First-principles data

CdZn2O3 (I-4m2), +1.5% biaxial strain in the (001) plane; PET-MAD-S 1.6+D3(BJ) (machine-learned potential) (remark: without LO-TO splitting); ω_max(Γ) 514 1/cm
WIr3O8 (R-3), -1.2% biaxial strain in the (0001) plane; GGA-PBE; density of states within about 0.4 eV of the Fermi energy 0.324 states/eV per atom
zinc metal (P6/mmm); GGA-PBE; volume 15.7 Å³/atom; vs experiment: Zn (P63/mmc): volume 15.21 Å³/atom (diffraction)
PbSnBr4 (P4/nmm); rVV10; volume 31.2 Å³/atom
HfZr2TiO8 (P2), +0.75% shear strain between [010] and [001]; r²SCAN; CBM effective mass 0.93 m₀
BeCd3O4 (I-42m); HSE06@PBE; theoretical direct gap Eg,dir 1.733 eV
La2Ni2In (P4/mbm); GGA-PBEsol; unit cell dimension a 7.509 Å; c-axis lattice parameter 3.821 Å; volumetric mass density 7.862 g/cm3; average nearest-neighbour interatomic distance 2.781 Å; shortest Ni–neighbor distance in the first coordination shell 2.572 Å; maximum distance from Ni to its first-shell neighbors 2.987 Å; vs experiment: a = 7.645, c = 3.891 Å (tetragonal Mo2FeB2 type, single crystal, powder XRD)
BaSrZr2O6 (Pmm2); GGA-PBEsol (remark: doubtful); direction-averaged hole mass mh (harmonic mean) 1.392 m₀
Ge5SSe2Te2 (Cm); HSE; theoretical direct gap Eg,dir 0.540 eV
Cr4OS3Cl4 (Pmm2); rev-vdW-DF2; volumetric mass density 3.368 g/cm3; average nearest-neighbour interatomic distance 2.295 Å; unit cell dimension a 3.343 Å; cell parameter along the b axis 4.612 Å; c-axis lattice parameter 14.77 Å; average of the 2 shortest interatomic distances from the Cl site 2.352 Å
Sr2TiSnO6 (I4/m); GGA-PBE; volumetric mass density 5.601 g/cm3; average nearest-neighbour interatomic distance 2.117 Å; unit cell dimension a 5.655 Å; c-axis lattice parameter 8.117 Å; average of the 6 shortest interatomic distances from the Sn site 2.078 Å
germanium-III; Tersoff (force field); transverse acoustic velocity vT in polycrystalline form 1.995 km s⁻¹; ΘD (elastic) 235.5 K; vs experiment: Ge (3-layer polytype, Fd-3m): Debye temperature 360 K (calorimetric, fitted where Cm = half of 3R); Ge (cubic, Fd-3m): transverse speed of sound 3.207 km/s (0 K)
PbAs2O6 (P-31m), on the lattice of HgAs2O6; MACE-MPA-0 (machine-learned potential); C44 70.39 GPa; Poisson's ratio (Hill) 0.324; longitudinal wave speed cL in a polycrystal 6.109 km s⁻¹; transverse acoustic velocity vT in polycrystalline form 3.116 km s⁻¹; ΘD (elastic) 452.6 K
Co4NiSi10 (Immm), at 8 GPa; GFN1-xTB (tight binding); volume 13.2 Å³/atom
TiWCN (Cm); GGA-PBEsol; theoretical band gap Eg 0.00 eV
cobalt monogermanide (Pm-3m); WC; E_f -0.09 eV per atom
Ge2Si (I-4m2), -2% biaxial strain in the (110) plane; r²SCAN; direction-averaged hole mass mh (harmonic mean) 0.136 m₀; E_strain 9.388 meV per atom; avg. in-plane stress (+ = tension) -3.402 GPa
AuAg (Pmmn); GGA-PBE; volume 17.8 Å³/atom
rutile germanium oxide, +0.8% uniaxial strain along [100]; GGA-PBEsol; lowest optical phonon frequency at Γ (imaginary shown as negative) 153.0 1/cm; mean high-frequency relative permittivity 4.413; orientationally averaged refractive index in the long-wavelength limit 2.101; vs experiment: unstrained GeO2 (P42/mnm): electronic permittivity 4.1 (in the basal plane); unstrained GeO2 (crystalline, 6-coordinated Ge, P42/mnm): refractive index 2.016 (at 589 nm, mean over crystal directions if anisotropic)
InAl3N4 (P3m1), -0.5% biaxial strain in the (0001) plane; MACE-MPA-0 (machine-learned potential); E_strain 0.700 meV per atom; avg. in-plane stress (+ = tension) -1.901 GPa
In5GaP2Sb4 (Cm), -2% biaxial strain in the (001) plane; GGA-PBE; E_strain 7.533 meV per atom; avg. in-plane stress (+ = tension) -1.939 GPa
GaAl3B2As6 (Cm), -1.5% biaxial strain in the (001) plane, other dimensions held; GGA-PBE; direction-averaged hole mass mh (harmonic mean) 0.230 m₀; E_strain 5.604 meV per atom; avg. in-plane stress (+ = tension) -2.953 GPa
In3AsSb2 (Imm2); r²SCAN; volume 32.9 Å³/atom
Pt8GeSi3 (Pm); GGA-PBEsol; average of the 13 shortest interatomic distances from the Pt site 2.859 Å
BaAlPb (P-6m2); PET-MAD-S 1.6 (machine-learned potential) (remark: without LO-TO splitting); ω_max(Γ) 258 1/cm
tetragonal rutile stannic oxide, -1.5% uniaxial strain along [001]; revPBE; E_strain 2.486 meV per atom; uniaxial normal stress (compression negative) -4.056 GPa
Al3GaN4 (Pm); revPBE (remark: doubtful: it includes the strain energy of another functional's geometry); E_f -1.04 eV per atom
SnSi2C3 (P3m1); PET-OMAD-S+D3(BJ) (machine-learned potential); E_f 0.18 eV per atom
trigonal tellurium (P3121), at 3 GPa; LDA; volume 29.2 Å³/atom; vs experiment: Te (P3121) at ambient pressure: volume 33.94 Å³/atom (diffraction)
LiBSe2 (P3m1), -1.5% biaxial strain in the (0001) plane; r²SCAN0 (remark: doubtful: the step to a band edge, which was taken from another method's bands, may not hold here); theoretical direct gap Eg,dir 1.848 eV
SnGe11 (P3m1); GFN1-xTB (tight binding); volume 24.9 Å³/atom
YVSe2Te2 (P-6m2); LDA; net magnetization 0.00 μB per atom